First-principles data

Au3Sc2Ca (P4/mmm, No. 123) by PBEsol -> lowest optical phonon at the zone centre (negative if imaginary) 49.84 cm⁻¹
Ga2SSe2 (Imm2, No. 44) by r2SCAN -> transverse speed of sound in a polycrystal 2.233 km/s, elastic Debye temperature 254.3 K
Al3AsSb2 (I-4m2, No. 119), -3% uniaxial deformation along [001] by HSE06 -> theoretical smallest direct gap 1.507 eV
MnP-type NiSi (Pnma, No. 62), (100) plane strained biaxially by +1% by HSE06 -> theoretical band gap 0.0 eV [measured: unstrained NiSi (Pnma): band gap 0 eV (a metal, no gap)]
GaAl3SiO8 (Cm, No. 8) by r2SCAN -> electron effective mass 0.39 m_e
Ti2TaHfN4 (I4/mmm, No. 139) by r2SCAN -> volume 10 Å³/atom
GaOsCl6 (R-3m, No. 166) by AM05 (remark: not the ground state; doubtful: it includes the strain energy of another functional's geometry) -> formation energy -0.6 eV/atom
Cs5HBr3F (Cm, No. 8) by PBEsol -> bulk modulus 11 GPa
SnCd4Se5 (I4/mmm, No. 139), -2% uniaxial deformation along [110] by PET-MAD-S 1.6 (machine-learned potential) -> volume 23 Å³/atom
CuAl2-type In2Ag, (110) plane strained biaxially by -3% by r2SCAN -> density of states within about 0.2 eV of the Fermi level 0.366 states/eV per atom, mean in-plane stress, positive in tension -1.759 GPa
Hf3S2Se2Te2 (C2/m, No. 12) by r²SCAN+D3(BJ)-ATM -> volume 27 Å³/atom
Sn3S4Te2 (P3m1, No. 156) by sX-LDA -> theoretical band gap 0.0 eV
Sb2S2Te (R-3m, No. 166), under biaxial strain of +1.5% in the (0001) plane, other dimensions fixed by DD-r²SCANH -> theoretical band gap 1.0 eV
Al2LuSi2 (P-3m1, No. 164), (0001) plane strained biaxially by +0.8% by PBEsol -> volume 19 Å³/atom
YFrTe2 (P63/mmc, No. 194) by PBEsol -> lowest optical phonon at the zone centre (negative if imaginary) 29.23 cm⁻¹, mean electronic relative permittivity 7.111, long-wavelength refractive index (mean over directions) 2.667, birefringence (extraordinary less ordinary index) -0.213
Rh5IrV2 (I4/mmm, No. 139) by PET-OMAD-S (machine-learned potential) -> transverse speed of sound in a polycrystal 3.692 km/s, elastic Debye temperature 514.8 K